{"formula": "Rh2Ca2Sb", "sg": "C2/c", "case": "(100) facet, thickness t = 9.6 Å", "xc": "optPBE-vdW", "calculated E_gap [eV]": 0.0}
{"formula": "LaSe2 (lanthanum diselenide)", "sg": "P21/c", "case": "(001) facet, thickness t = 4.2 Å", "xc": "HISS+SOC", "calculated E_gap [eV]": 3.4, "measured": "LaSe2 (P21/c): band gap 1.06 eV (film, optical transmission)"}
{"formula": "Al4NP3", "sg": "R3m", "case": "(11-20) facet, thickness t = 9.2 Å", "xc": "HSE06", "calculated E_gap [eV]": 1.8}
{"formula": "ordered SiSe0.75S0.25", "sg": "C2", "xc": "HSE06", "calculated E_gap [eV]": 0.6}
{"formula": "Ta2Sr3O8", "sg": "R-3m", "xc": "PBEsol", "calculated E_gap [eV]": 4.1}
{"formula": "Al2Cu2Ag", "sg": "P4/mbm", "case": "(100) facet, thickness t = 7.1 Å", "xc": "r2SCAN", "calculated E_gap [eV]": 0.0}
{"formula": "Pb2HfRuO6", "sg": "I4/m", "case": "(100) surface, 11.3 Å film", "xc": "TM", "remark": "doubtful: the cell may not be fully relaxed", "calculated E_gap [eV]": 0.0}
{"formula": "RhMg2Ca8", "case": "thin (001)-oriented layer, ca. 13 Å thick, in the ordered crystal's own setting", "xc": "PBEsol", "calculated E_gap [eV]": 0.0}